{"compound": "alpha-Ti", "space_group": "P63/mmc", "system": "-1.2% biaxial strain in the (10-10) plane", "method": "vdW-DF", "V/N [Å³/atom]": 18, "experiment": "unstrained Ti (P63/mmc): volume 17.66 Å³/atom (diffraction)"}
{"compound": "BaTeSeS", "space_group": "Pmm2", "method": "hybrid DFT (HSE06)", "V/N [Å³/atom]": 30}
{"compound": "BaO2 (barium peroxide)", "space_group": "Immm", "method": "hybrid DFT (HSE06)", "V/N [Å³/atom]": 18, "experiment": "BaO2 (I4/mmm): volume 16.33 Å³/atom (diffraction)"}
{"compound": "BaO3", "space_group": "Aea2", "system": "at 2.5 GPa", "method": "DFT-PBEsol", "V/N [Å³/atom]": 16}
{"compound": "Zr2TeS", "space_group": "Pmc21", "method": "MACE-MPA-0 (machine-learned potential)", "V/N [Å³/atom]": 22}
{"compound": "Si2GeC", "space_group": "Cm", "method": "DFT (LDA)", "V/N [Å³/atom]": 15}
{"compound": "In2AlP2N", "space_group": "Cm", "method": "DFT (r2SCAN)", "V/N [Å³/atom]": 20}
{"compound": "Ti2MoAl5", "space_group": "Pmmm", "method": "hybrid DFT (HSE06)", "V/N [Å³/atom]": 15}
{"compound": "Mg2GaBiO6", "space_group": "R3", "system": "-3% biaxial strain in the (10-10) plane", "method": "DFT-PBEsol", "V/N [Å³/atom]": 11}
{"compound": "ScTiIr2", "space_group": "Cmmm", "method": "DFT-PBEsol", "V/N [Å³/atom]": 15}
{"compound": "Sc3Bi2Se", "space_group": "Immm", "method": "PET-OMAD-S (machine-learned potential)", "V/N [Å³/atom]": 24}
{"compound": "RuNiCu4", "space_group": "P4/mmm", "method": "DFT (LDA)", "V/N [Å³/atom]": 11}
{"compound": "SnSiO4", "space_group": "Cmmm", "system": "+2% uniaxial strain along [001]", "method": "PET-OMat-S (machine-learned potential)", "V/N [Å³/atom]": 10}
{"compound": "rutile vanadium dioxide", "space_group": "P4_2/mnm", "method": "HSEsol", "V/N [Å³/atom]": 10, "experiment": "volume 9.77 Å³/atom (diffraction)"}
{"compound": "ordered Sn0.25Si0.75", "space_group": "P3m1", "system": "at 2 GPa", "method": "DFT-PBEsol", "V/N [Å³/atom]": 23}
{"compound": "GaBNAs", "space_group": "P3m1", "method": "hybrid DFT (HSE06)", "V/N [Å³/atom]": 13}
{"compound": "BaLaIr", "space_group": "P3m1", "method": "TPSS", "V/N [Å³/atom]": 38}
{"compound": "ScGe2 (scandium digermanide)", "space_group": "Cmcm", "method": "PET-OMAD-S (machine-learned potential)", "V/N [Å³/atom]": 18}
{"compound": "CoAuIn3", "space_group": "P3m1", "system": "at 3 GPa", "method": "DFT (r2SCAN)", "V/N [Å³/atom]": 19}
{"compound": "KRhTe2", "space_group": "P-3m1", "method": "PET-OMat-S (machine-learned potential)", "V/N [Å³/atom]": 29}
{"compound": "CaRuNiO6", "space_group": "P312", "method": "MACE-MPA-0 (machine-learned potential)", "V/N [Å³/atom]": 12}
{"compound": "ordered In0.8Ga0.2P0.8As0.2", "space_group": "Imm2", "method": "DFT (r2SCAN)", "V/N [Å³/atom]": 25}
{"compound": "Sr4GeSeI2", "space_group": "P2/m", "method": "PET-OMat-S (machine-learned potential)", "V/N [Å³/atom]": 37}
{"compound": "NbRu2In", "space_group": "Fm-3m", "method": "DFT-PBEsol", "V/N [Å³/atom]": 16}
{"compound": "In3Ga4P6As", "space_group": "R3m", "method": "DFT-PBEsol", "V/N [Å³/atom]": 23}
{"compound": "RuNi2AgAl4", "space_group": "P4/mmm", "method": "SCAN", "V/N [Å³/atom]": 13}
{"compound": "InAl2PAs2", "space_group": "Imm2", "system": "at 0.5 GPa", "method": "DFT-PBEsol", "V/N [Å³/atom]": 23}
{"compound": "bixbyite indium oxide", "space_group": "Ia-3", "method": "PET-MAD-S 1.6+D3(BJ) (machine-learned potential)", "V/N [Å³/atom]": 13, "experiment": "volume 12.94 Å³/atom (diffraction)"}
{"compound": "Ta2NiAl3", "space_group": "P6_3/mmc", "system": "at 20 GPa", "method": "DFT (r2SCAN)", "V/N [Å³/atom]": 13}
{"compound": "Ti3MoSi2", "space_group": "Fmm2", "system": "+2% uniaxial strain along [010]", "method": "hybrid DFT (HSE06)", "V/N [Å³/atom]": 15}
{"compound": "FrRbAg2Te2", "space_group": "P-3m1", "system": "at 4.5 GPa", "method": "hybrid DFT (HSE06)", "V/N [Å³/atom]": 32}
{"compound": "K5H4Br", "space_group": "Immm", "method": "DFT (r2SCAN)", "V/N [Å³/atom]": 26}